* Mg<sub>2</sub>AsI [R3m, #160], at a pressure of 2 GPa: DFT (PBE) (remark: without LO-TO splitting) top optical phonon 352 cm⁻¹
* GeGa2Te4 [I-4m2]: DFT (PBEsol) (remark: without LO-TO splitting) top optical phonon 166 cm⁻¹
* rutile germanium(IV) oxide: DFT (PBEsol) (remark: without LO-TO splitting) top optical phonon 817 cm⁻¹ [measured: highest zone-centre phonon = 873 cm⁻¹ (rutile-type, 300 K, micro-Raman spectroscopy)]
* Pt2Si3 [P63/mmc], -1.5% biaxial strain in the (0001) plane: DFT (PBE) (remark: without LO-TO splitting) top optical phonon 348 cm⁻¹
* CdPbS<sub>2</sub> [R3m, #160]: PET-OMAD-S (machine-learned potential) (remark: without LO-TO splitting) top optical phonon 280 cm⁻¹
* MgZn<sub>2</sub>O<sub>3</sub> [I-4m2, #119]: vdW-DF-C09 (remark: without LO-TO splitting) top optical phonon 599 cm⁻¹
* WMoO6 [P4cc], -0.8% biaxial strain in the (001) plane: DFT (PBEsol) (remark: without LO-TO splitting) top optical phonon 1035 cm⁻¹
* SnCdSeTe [R3m], on the lattice of SnGeSeTe: rVV10 (remark: without LO-TO splitting) top optical phonon 133 cm⁻¹
* BiSbSe<sub>3</sub>, freestanding sheet, both in-plane lattice constants changed by -2%: DFT (PBEsol) (remark: without LO-TO splitting) top optical phonon 211 cm⁻¹
* GaAlPBi [Pmm2, #25]: DFT (PBE) (remark: without LO-TO splitting) top optical phonon 364 cm⁻¹
* wurtzite magnesium telluride [P6<sub>3</sub>mc, #186], -1.5% equibiaxial strain in (0001): optB88-vdW (remark: without LO-TO splitting) top optical phonon 276 cm⁻¹
* HgZnSe<sub>2</sub> [R3m, #160], +2% equibiaxial strain in (0001): DFT (PBEsol) (remark: without LO-TO splitting) top optical phonon 208 cm⁻¹
* Rb2SrSnBr6 [P21/c]: SevenNet-0 (machine-learned potential) (remark: without LO-TO splitting) top optical phonon 145 cm⁻¹
* Ga4Al4N7Sb [Cm]: PET-OMat-S (machine-learned potential) (remark: without LO-TO splitting) top optical phonon 764 cm⁻¹
* CdO [Fm-3m], -0.8% uniaxial strain along [110]: DFT (PBEsol) (remark: without LO-TO splitting) top optical phonon 259 cm⁻¹ [measured: unstrained CdO (rocksalt, Fm-3m): highest zone-centre phonon = 262 cm⁻¹ (infrared measurements)]
* B<sub>2</sub>NP [P-6m2, #187]: r²SCAN+rVV10 (remark: without LO-TO splitting) top optical phonon 1366 cm⁻¹